DFT results

Formula  Space group  System  Method  Result  experiment
barium yttrium oxide  Pnma, orthorhombic  -  r²SCAN  shear elastic modulus 64 GPa; modulus of elasticity in tension 163 GPa  Young's modulus = 108 GPa (orthorhombic)
manganese platinum selenide (MnPt$_{2}$Se$_{6}$)  C2/m, monoclinic  (20$\bar{1}$)-oriented surface  r²SCAN  vacuum work function 5.66 eV  -
Sr2La2O5  Cmce  (110) surface  r²SCAN  VBM depth below vacuum 4.41 eV  -
titanium ruthenium oxide (TiRuO$_{4}$)  Cmmm, orthorhombic  (130)-oriented surface  r²SCAN  γ$_{surf}$ 1.19 J m⁻²  -
ordered VW$_{0.5}$Mo$_{0.5}$  F$\bar{4}$3m, cubic  -  r²SCAN  formation enthalpy -0.09 eV/atom  -
GdFeO3-type O$_{3}$VY  -  -  r²SCAN  V/N 11.2 Å3/atom  volume = 11.14 Å³/atom (diffraction)
LuO$_{2}$SY  P3m1, trigonal  temperature: 300  Boltzmann equation in PET-MAD, on a structure that the potential relaxed and DFT didn't  relative coherence contribution to the lattice thermal conductivity at 300 K (BTE, machine-learned potential) 0.73 %; 4ph share of the total scattering rate of heat-carrying phonons at 300 K (phonon BTE with an ML potential) 4.2 %; phonon MFP at 50% of cumulative κ$_{L}$ at 300 K from the Boltzmann transport equation with an MLIP 50.2 nm; κ$_{ph}$(300 K) along a from Boltzmann transport with a machine-learned force field 13.79 W m-1 K-1; lattice contribution to the thermal conductivity along b at 300 K (Boltzmann transport, ML interatomic potential) 13.79 W m-1 K-1; lattice thermal conductivity κ$_{L}$ in the c direction at 300 K from the phonon BTE with a machine learning interatomic potential 9.19 W m-1 K-1  -
titanium iridium germanide (TiIrGe)  Pnma, orthorhombic  (100)-oriented surface  r²SCAN  γ$_{surf}$ 1.77 J m⁻²  -
La2CdSi2  P4/mbm  -  r²SCAN  r2SCAN plasma frequency 2.48 eV; electrical resistivity of a square nanowire 8 nm wide at 300 K (r2SCAN) 84.4 micro-ohm cm; phonon contribution to the resistivity at 77 K (Ziman formula, r2SCAN meta-GGA) 12.72 micro-ohm cm; r2SCAN Drude scattering time τ at 300 K 10.9 fs; relative temperature coefficient of the electron-phonon resistivity, d(ln ρ)/dT, at 300 K 0.359 % per K; r2SCAN electrical resistivity anisotropy ratio (max/min) 1.07  -
GeIn$_{2}$S  I$\bar{4}$2d, tetragonal  -  r2SCAN+rVV10  incompressibility 54 GPa  -
ordered Cd$_{0.5}$Zn$_{0.5}$PbAs$_{2}$  I$\bar{4}$, tetragonal  -  HSE06+D3  magnetic moment per atom 0.00 μB per atom  -
manganese aluminum silicide (MnAl$_{2}$Si)  P4$_{2}$nm, tetragonal  -  r²SCAN  incompressibility 119 GPa  -
scandium niobium silicide (Sc$_{2}$Nb$_{3}$Si$_{3}$)  Cmcm, orthorhombic  spin-orbit: if heavy  r²SCAN  r2SCAN square-wire resistivity ρ (w = 8 nm, T = 300 K, any SOC correction included) 71.0 micro-ohm cm  -
scandium telluride (ScTe$_{5}$)  Cmcm, orthorhombic  (010)-oriented surface  r²SCAN  γ$_{surf}$ 0.04 J m⁻²  -
niobium palladium sulfide (Nb$_{2}$PdS$_{5}$)  C2/m, monoclinic  -  r²SCAN  calculated E$_{g}$ 0.00 eV  band gap = 0 eV (a metal, no gap)
InAsSe  Pnma  -  G₀W₀@r2SCAN (with r2SCAN's spin-orbit coupling added)  lowest direct bandgap relative to the fundamental bandgap (one-shot GW with spin-orbit interaction) 0.00 eV  -
cesium silver thorium sulfide (CsAgThS$_{3}$)  Cmcm, orthorhombic  (041)-oriented surface  r2SCAN+rVV10  γ$_{surf}$ 0.52 J m⁻²  -
Cu2ZnGeSeS3  Cm  -  r²SCAN  formation enthalpy -0.53 eV/atom  -
lanthanum lead oxide (La$_{7}$Pb$_{3}$O$_{2}$)  Cmmm, orthorhombic  -  r2SCAN, from the optical spectrum  intraband plasma frequency 3.18 eV  -
Mo2BC  Cmcm  -  r²SCAN  r2SCAN square-wire resistivity ρ (w = 8 nm, T = 300 K, any SOC correction included) 50.1 micro-ohm cm; τ$_{Drude}$ (300 K, r2SCAN, SOC-corrected where applicable) 4.8 fs; electrical resistivity due to phonon scattering at 77 K in the Ziman approximation, using r2SCAN with any correction for spin-orbit interaction 7.88 micro-ohm cm; ħω_p (r2SCAN, incl. any SOC correction) 4.87 eV; temperature coefficient of the phonon-limited resistivity at 300 K (r2SCAN, with any spin-orbit correction) 0.364 % per K; electrical resistivity anisotropy ratio (max/min) 1.77  -
YbCuAs2  P4/nmm  -  r²SCAN  formation enthalpy -0.79 eV/atom  -
scandium rhodium telluride (Sc$_{6}$RhTe$_{2}$)  P$\bar{6}$2m, hexagonal  (10$\bar{1}$0)-oriented surface  r²SCAN  vacuum work function 3.17 eV  -
intermetallic NiAuGa$_{4}$  P4/mmm, tetragonal  -  r2SCAN, with independent particles  thin-film extinction coefficient (k) at λ = 193 nm 1.96; optical constant n of the film at a wavelength of 193 nm 1.04; film thickness required to reach an optical density of 3 at 193 nm 57 nm  -
Cs$_{2}$GeLi$_{2}$O$_{4}$  P$\bar{1}$, triclinic  -  r²SCAN  formation enthalpy -1.98 eV/atom  -